Computed values

We ran r2SCAN meta-GGA on MgTe (F-43m) and found that its volume is 33.7 Å³/atom. Measurements on MgTe (P63mc) find a volume of 33.00 Å³/atom (diffraction).

When NiPdPtMn (P2/m) is calculated with WC, the density of states within about 0.2 eV of the Fermi level is 0.775 states/eV per atom, the mean Fermi velocity is 3.831 10⁵ m/s, the spin polarisation near the Fermi level is -19.51 % and the largest spin moment on one atom is 3.811 μB.

When BAs (P4_2/mnm) (at the lattice parameters of BP) is calculated with r2SCAN meta-GGA, the mean electron effective mass is 0.32 m_e.

We ran DFT-LDA on Ni5MgBaP2 (P4/mmm) (+0.5% [110] uniaxial strain) and found that its density of states within about 0.2 eV of the Fermi level is 0.670 states/eV per atom.

When TaSr2O4 (I4/mmm) is calculated with GGA-PBEsol, the formation energy is -2.92 eV/atom.

We ran GGA-PBEsol on PtNa2C6N6 (P-31m) and found that its lowest optical phonon at the zone centre (negative if imaginary) is 75.07 cm⁻¹, its mean electronic relative permittivity is 2.502, its long-wavelength refractive index (mean over directions) is 1.582 and its birefringence (extraordinary less ordinary index) is 0.025. When PtNa2C6N6 (phase not stated) is measured, the refractive index is 1.549 (single crystal, least principal value).

When In2S3 (R-3c) (+0.75% [0001] uniaxial strain) is calculated with r2SCAN meta-GGA, the hole mass (harmonic mean over directions) is 0.709 m_e, the energy relative to the unstrained cell is 0.371 meV/atom and the uniaxial stress, positive in tension is 0.708 GPa.

When Ge3NO4F3 (R3) is calculated with r²SCAN+rVV10, the volume is 15.6 Å³/atom.

When Hf6GeSi (Pm-3) is calculated with DFT-LDA, the volume is 18.5 Å³/atom.

We ran r2SCAN meta-GGA on La3Cu (Imm2) and found that its density of states within about 0.2 eV of the Fermi level is 1.068 states/eV per atom, its mean Fermi velocity is 2.760 10⁵ m/s and its energy relative to the Pnma structure is 36.93 meV/atom.

We ran PBEsol+U on Gd2CN2O2 (P-3m1) (+1.5% biaxial strain in the (0001) plane, other dimensions held) and found that its largest spin moment on one atom is 6.851 μB.

We ran PET-OMAD-S (machine-learned potential) on Y2Pt3PdSn2 (P3m1) (on the lattice of Y2Pt3PdGa2) and found that its bulk modulus is 190 GPa.